DFT results

BaPb2C2O6F2 (R-3m), sheet, 2 layers; HSE12s; computed lowest direct band-gap energy E_dir: 5.574 eV
triclinic AgBSe2 (P-1); HSE06+D3; computed lowest direct band-gap energy E_dir: 1.932 eV; directionally averaged hole effective mass (harmonic mean): 0.739 m_e
NaLiBe2As2 (P-3m1), (11-20) surface, 9.5 Å film; sX-LDA; computed lowest direct band-gap energy E_dir: 1.596 eV
monoclinic BeP2 (beryllium diphosphide) (C2/c); hybrid DFT (HSE06); computed lowest direct band-gap energy E_dir: 1.669 eV
monoclinic In2O5Sr2 (100) surface (C2/m), 19.2 Å thin film; hybrid DFT (HSE06); computed lowest direct band-gap energy E_dir: 3.252 eV
rhombohedral B2PSb (11-20) surface (R3m), 8.6 Å thin film; sX-LDA; computed lowest direct band-gap energy E_dir: 0.944 eV
monoclinic As2In5P2Sb (010) surface (Cm), 8.6 Å thin film; DFT (r2SCAN); computed lowest direct band-gap energy E_dir: 1.318 eV
monoclinic Ge2Sb2SeTe4 (010) surface (Cm), 5.9 Å thin film; HSEsol; computed lowest direct band-gap energy E_dir: 1.423 eV [measured: Ge2Sb2SeTe4 (alloy, R-3m): band gap 0.59 eV (film, FTIR reflectance and ellipsometry)]
monoclinic AgInMg2S4 (010) surface (Cm), 6.1 Å thin film; DFT (PBEsol); computed lowest direct band-gap energy E_dir: 1.129 eV
trigonal In2SeTe (P-3m1), 2D form, 1L; GW (G0W0 from HSE06); computed lowest direct band-gap energy E_dir: 2.635 eV
orthorhombic BiGaO3 (010) surface (Pmc2_1), 5.9 Å thin film; hybrid DFT (HSE06); computed lowest direct band-gap energy E_dir: 3.319 eV
Al3AsSb2 (P63mc), (10-10) surface, 7.3 Å film; DFT (PBEsol); computed lowest direct band-gap energy E_dir: 0.812 eV
monoclinic Ca3HfN6Zr2 (100) surface (C2/m), 14.1 Å thin film; hybrid DFT (HSE06); computed lowest direct band-gap energy E_dir: 1.526 eV
trigonal Cl6MgRbRh (11-20) surface (P312), 6.2 Å thin film; hybrid DFT (HSE06); computed lowest direct band-gap energy E_dir: 2.633 eV
rhombohedral GeTe (germanium telluride) (R-3m), 2D form, 2-layer-thick film; hybrid DFT (HSE06); computed lowest direct band-gap energy E_dir: 0.664 eV
monoclinic Hf2PtSe4Te2 (Cm); HISS; computed lowest direct band-gap energy E_dir: 1.097 eV
KInSbH (R3m); HISS; computed lowest direct band-gap energy E_dir: 1.747 eV
alpha-tellurium dioxide (100) surface (P4_12_12), 7.3 Å thin film; DFT (LDA); computed lowest direct band-gap energy E_dir: 3.101 eV [measured: bulk TeO2 (alpha-TeO2 (paratellurite), P41212): smallest direct gap 3.79 eV (powder, diffuse reflectance spectroscopy)]
monoclinic N2Se2Sr5 (110) surface (C2/m), 9.2 Å thin film; DFT (LDA); computed lowest direct band-gap energy E_dir: 0.766 eV
orthorhombic Cd2STe (Pmc2_1); hybrid DFT (HSE06); computed lowest direct band-gap energy E_dir: 1.490 eV
monoclinic GeSSeSn (P2_1/m); r²SCAN+rVV10; computed lowest direct band-gap energy E_dir: 1.149 eV
LiAuH2 (R-3m); DFT (r2SCAN); computed lowest direct band-gap energy E_dir: 0.944 eV
SrZrO3 (C2/c), (001) surface, 11.1 Å film; hybrid DFT (HSE06); computed lowest direct band-gap energy E_dir: 4.761 eV
tetragonal AuGaMg2Se4 (100) surface (I-42m), 11.9 Å thin film; hybrid DFT (HSE06); computed lowest direct band-gap energy E_dir: 2.330 eV